With HSE06@PBE, we obtain for w-boron nitride [P6$_{3}$mc] a calculated smallest direct gap of 10.00 eV. Experimentally, BN (hexagonal layered, P63/mmc) has a smallest direct gap of 6.36 eV (film, 300 K, photocurrent excitation spectroscopy).

Calculations on Pt$_{2}$Pb$_{7}$Sn [Cm] with PBE (remark: doubtful: it includes the strain energy of another functional's geometry) yield a heat of formation of -0.1 eV atom⁻¹.

Calculations on La$_{2}$FeVS$_{6}$ [Fm-3m] with MACE-MPA-0 (machine-learned potential) yield a heat of formation of -1.1 eV atom⁻¹.

With PET-MAD-S 1.6 (machine-learned potential), we obtain for NaYF$_{4}$ (sodium yttrium fluoride) [R-3m] (+1.5% uniaxial strain along [0001]) (remark: without LO-TO splitting) a top zone-centre optical mode of 448 cm^-1.

With PBE+U, we obtain for PbCoTaO$_{5}$ [C2/c] a magnetic moment of 0.0 Bohr magnetons per atom.

With GFN1-xTB (tight binding), we obtain for Pt$_{5}$Se$_{4}$ [P2$_{1}$/c] (-1.5% biaxial strain in the (001) plane) a calculated band-gap energy of 0.0 eV.

Calculations on 3C-SiC [F-43m] (-3% biaxial strain in the (001) plane) with non-SCC DFTB (tight binding) yield a lowest zone-centre optic mode frequency (negative when imaginary) of 888.7 cm^-1.

Calculations on Li2O [Fm-3m] with PBEsol yield a density ρ of 2.058 g/cm³, an avg. NN distance r$_{NN}$ of 1.986 Å, an a of 4.585 Å and an average Li-site bond length (4 nearest neighbors) of 1.986 Å. Experimentally, Li2O (Fm-3m) has a density of 2.01 g/cm³ (288 to 293 K) and a = 4.61 Å (300 K, neutron diffraction).

With RPBE, we obtain for orthorhombic nickel germanide [Pnma] (remark: doubtful: it includes the strain energy of another functional's geometry) a heat of formation of -0.3 eV atom⁻¹.

With MS2, we obtain for a sheet of HfSTe a calculated band-gap energy of 0.0 eV.

With r2SCAN, we obtain for TaNbO$_{5}$ [C2/m] (-3.6% uniaxial strain along [010]) a maximum first-shell bond length around tantalum of 2.124 Å and a strain averaged over the two transverse directions of 0.585 %.

Calculations on Co$_{2}$PAs$_{2}$Cl [P2$_{1}$] with PBEsol yield a shortest As–neighbor distance in the first coordination shell of 2.233 Å and a maximum first-shell bond length around arsenic of 2.577 Å.

Calculations on a sheet of MoWS4 with GFN1-xTB (tight binding) yield a calculated band-gap energy of 1.7 eV.

With PBEsol, we obtain for TlRbNiF$_{4}$ [I4mm] a density ρ of 6.231 g/cm³, an avg. NN distance r$_{NN}$ of 2.233 Å, an a of 4.058 Å, a unit-cell edge length c of 13.74 Å and an average Rb-site bond length (9 nearest neighbors) of 2.880 Å.

With r2SCAN, we obtain for Fe3N4 [Fd-3m] (remark: doubtful: it includes the strain energy of another functional's geometry) a heat of formation of 0.2 eV atom⁻¹.

With PBE0@PBE, we obtain for Sn$_{2}$GeSiO$_{8}$ [I-4] a calculated band-gap energy of 4.1 eV.